Simulation summary

At the r2SCAN+rVV10 level, OsMo5Ta6 (Immm) shows a volume of 16.4 A^3/atom.

At the r2SCAN meta-GGA level, GaTa2N (P63/mmc) shows a volume of 13.6 A^3/atom.

According to r2SCAN meta-GGA, TmScB2O6 (R-3) has a volume of 10.6 A^3/atom.

According to r2SCAN meta-GGA, GaSrN (P21/m) (treated as non-magnetic) has a volume of 19.1 A^3/atom.

According to PBE0, copper monofluoride (Fm-3m) (treated as non-magnetic) has a volume of 11.8 A^3/atom.

According to r2SCAN meta-GGA, L12 Pd3V has a volume of 14.6 A^3/atom. Experimentally, Pd3V (I4/mmm) has a volume of 14.34 Å³/atom (diffraction).

According to r2SCAN meta-GGA, Zr6FeY17O36 (P1) has a volume of 14.3 A^3/atom.

At the r2SCAN+U level, VTi3O8 (C222) shows a volume of 11.5 A^3/atom.

According to r2SCAN meta-GGA, Tc2MoB (Cmcm) has a volume of 12.3 A^3/atom.

According to r2SCAN meta-GGA, V2YRb3O8 (P-3m1) has a volume of 17.5 A^3/atom.

According to r2SCAN meta-GGA, AgBaP (P63/mmc) has a volume of 26.2 A^3/atom. Experiment gives it a volume of 25.76 Å³/atom (diffraction).

According to r2SCAN meta-GGA, Ti3Nb3Sn2 (R32) has a volume of 18.3 A^3/atom.

At the r2SCAN meta-GGA level, BiRbClF3 (Pbca) shows a volume of 20.2 A^3/atom.

According to r2SCAN meta-GGA, CdCo4 (I4/m) has a volume of 12.7 A^3/atom.

According to HSEsol, Sn8Pb7NaTe16 (Cm) (treated as non-magnetic) has a volume of 32.0 A^3/atom.

At the r2SCAN+rVV10 level, Bi2AgPt (P-3m1) shows a volume of 24.1 A^3/atom.

According to r2SCANh, ZrMgN2 (I41/amd) has a volume of 11.4 A^3/atom.

According to r2SCAN+U+rVV10, VMg4O5 (I4/m) has a volume of 9.4 A^3/atom.

At the r2SCAN+rVV10 level, Cu7Ni3 (C2/m) shows a volume of 10.9 A^3/atom.

At the r2SCAN+rVV10 level, Zn2SiSe4 (I-42m) shows a volume of 23.5 A^3/atom.

At the r2SCAN+U level, V2GaO5 (P-1) shows a volume of 10.3 A^3/atom.

According to r2SCAN+rVV10, Pb4GeTeS4 (R3m) has a volume of 26.5 A^3/atom.

According to r2SCAN+rVV10, PrCrO3 (Pnma) has a volume of 11.5 A^3/atom. As measured, PrCrO3 (Pm-3m) has a volume of 11.77 Å³/atom (diffraction).

According to r2SCAN meta-GGA, Mo8BeCa7O32 (P1) has a volume of 12.9 A^3/atom.

At the r2SCAN meta-GGA level, Zn3FeZr4 (Im-3m) shows a volume of 18.0 A^3/atom.

At the r2SCAN+U level, VZnBiO5 (P21/c) shows a volume of 14.0 A^3/atom.

According to DFT (PBEsol), Zr2MgN (R-3m) has a volume of 17.6 A^3/atom.

According to r2SCAN meta-GGA, NiRh14 (P42/mnm) has a volume of 14.1 A^3/atom.

According to r2SCAN meta-GGA, CsCl-type AgLi has a volume of 15.6 A^3/atom. Experiment gives AgLi (Pm-3m) a volume of 15.90 Å³/atom (diffraction).

At the rev-vdW-DF2 level, Sn2Bi2Te5 (P-3m1) shows a volume of 33.6 A^3/atom.

At the r2SCANh level, Ag16Ga16Te7SeS24 (C2) shows a volume of 23.3 A^3/atom.

At the r2SCAN+rVV10 level, CrCuAs2S6 (P-31c) shows a volume of 20.0 A^3/atom.